First-principles data

In5ScN6 (space group Pmm2); MACE-MPA-0 (machine-learned potential); shear modulus (Hill average): 44.60 GPa; Young's modulus (Hill average): 118.0 GPa; Poisson's ratio (Hill average): 0.323; longitudinal speed of sound in a polycrystal: 5.292 km/s; transverse speed of sound in a polycrystal: 2.704 km/s; elastic Debye temperature: 358.3 K
Al4NP2As (space group R3m, No. 160); GFN1-xTB (tight binding); shear modulus (Hill average): 31.48 GPa; Young's modulus (Hill average): 82.30 GPa; elastic constant C11: 122.2 GPa; elastic constant C12: 51.59 GPa; elastic constant C13: 40.35 GPa; elastic constant C33: 131.8 GPa
Ta2ZrMoC2 (space group P3m1, No. 156); PET-OMAD-S (machine-learned potential); shear modulus (Hill average): 77.58 GPa; Young's modulus (Hill average): 207.0 GPa; elastic constant C11: 382.3 GPa; elastic constant C12: 110.7 GPa; elastic constant C13: 127.7 GPa; elastic constant C33: 371.9 GPa
HfSiC2 (space group Pm, No. 6); PET-MAD-S 1.6 (machine-learned potential); shear modulus (Hill average): 92.72 GPa; Young's modulus (Hill average): 236.4 GPa; Poisson's ratio (Hill average): 0.275; longitudinal speed of sound in a polycrystal: 6.219 km/s; transverse speed of sound in a polycrystal: 3.466 km/s; elastic Debye temperature: 496.4 K
zinc-blende GaN (space group F-43m, No. 216); PBEsol; shear modulus (Hill average): 106.9 GPa; Young's modulus (Hill average): 269.7 GPa; energy relative to the wurtzite structure: 5.84 meV/atom; Poisson's ratio (Hill average): 0.261; Vickers hardness (empirical estimate): 16.14 GPa [lab value: Knoop hardness = 1830 kgf/mm² (zincblende); GaN (F-43m): Young's modulus = 293 GPa (film, Berkovich nanoindentation); GaN (P63mc): shear modulus = 120 GPa (isotropic average), Poisson's ratio = 0.18 (single crystal, 298 K)]
hcp Ni (space group P63/mmc); EAM (force field); shear modulus (Hill average): 72.92 GPa; Young's modulus (Hill average): 189.6 GPa; energy relative to the fcc structure: 20.15 meV/atom; Poisson's ratio (Hill average): 0.300; longitudinal speed of sound in a polycrystal: 5.350 km/s; transverse speed of sound in a polycrystal: 2.858 km/s [lab value: Ni (Fm-3m): shear modulus = 80 GPa, longitudinal speed of sound = 5.79 km/s, transverse speed of sound = 3 km/s (isotropic); Ni (fcc, Fm-3m): Young's modulus = 199.5 GPa; Ni (phase not stated): Poisson's ratio = 0.31 (298 K, typical handbook value, wrought metal)]
YGa3Al4N8 (space group Pm, No. 6); PET-MAD-S 1.6 (machine-learned potential); shear modulus (Hill average): 85.49 GPa; Young's modulus (Hill average): 221.8 GPa
Sr5Cl2Br8 (space group P4/n, No. 85); PET-OMAD-S (machine-learned potential); shear modulus (Hill average): 14.20 GPa; Young's modulus (Hill average): 36.57 GPa; elastic constant C11: 54.67 GPa; elastic constant C12: 23.05 GPa; elastic constant C13: 18.63 GPa; elastic constant C33: 35.64 GPa
Ag2InGaO4 (space group C2/m, No. 12); MACE-MPA-0 (machine-learned potential); shear modulus (Hill average): 40.99 GPa; Young's modulus (Hill average): 109.6 GPa; Poisson's ratio (Hill average): 0.337; longitudinal speed of sound in a polycrystal: 4.922 km/s; transverse speed of sound in a polycrystal: 2.439 km/s; elastic Debye temperature: 338.3 K
InPS4 (space group I-4, No. 82); PET-OMAD-S (machine-learned potential); shear modulus (Hill average): 11.17 GPa; Young's modulus (Hill average): 28.08 GPa; elastic constant C11: 32.74 GPa; elastic constant C12: 4.64 GPa; elastic constant C13: 18.44 GPa; elastic constant C33: 30.02 GPa [lab value: C11 = 43.68 GPa (Brillouin scattering), C12 = 9.02 GPa (Brillouin scattering), C13 = 26.6 GPa (Brillouin scattering), C33 = 40.56 GPa (Brillouin scattering)]
SnPbSi (space group Cm, No. 8); PET-OMAD-S (machine-learned potential); shear modulus (Hill average): 18.32 GPa; Young's modulus (Hill average): 48.20 GPa
InGaAlP3 (space group Imm2, No. 44), using the InGaAlAs3 cell parameters; PBE; shear modulus (Hill average): 36.87 GPa; Young's modulus (Hill average): 84.30 GPa; Poisson's ratio (Hill average): 0.143; longitudinal speed of sound in a polycrystal: 5.177 km/s; transverse speed of sound in a polycrystal: 3.341 km/s
TiWAl6 (space group C2/m, No. 12); EAM (force field) (remark: doubtful: it relaxed to a cell whose proportions differ from the given one's by over 8%); shear modulus (Hill average): 25.58 GPa; Young's modulus (Hill average): 69.46 GPa; Poisson's ratio (Hill average): 0.358; longitudinal speed of sound in a polycrystal: 4.877 km/s; transverse speed of sound in a polycrystal: 2.295 km/s; elastic Debye temperature: 300.1 K
ScInN2 (space group R-3m, No. 166); PBEsol; shear modulus (Hill average): 121.2 GPa; Young's modulus (Hill average): 301.6 GPa; elastic constant C11: 382.6 GPa; elastic constant C12: 112.2 GPa; elastic constant C13: 100.1 GPa
ZrSiO4 (space group F-43m, No. 216); PBEsol; shear modulus (Hill average): 19.99 GPa; Young's modulus (Hill average): 56.46 GPa; elastic constant C11: 125.3 GPa; elastic constant C12: 98.57 GPa; elastic constant C44: 26.20 GPa [lab value: ZrSiO4 (phase not stated): shear modulus = 109 GPa (isotropic average); ZrSiO4 (zircon, I41/amd): Young's modulus = 165 GPa (ceramic, 298 K)]
K6TaNbSe8 (space group R3, No. 146); PET-MAD-S 1.6 (machine-learned potential); shear modulus (Hill average): 6.74 GPa; Young's modulus (Hill average): 17.88 GPa; elastic constant C11: 24.62 GPa; elastic constant C12: 15.13 GPa; elastic constant C13: 11.78 GPa; elastic constant C33: 28.66 GPa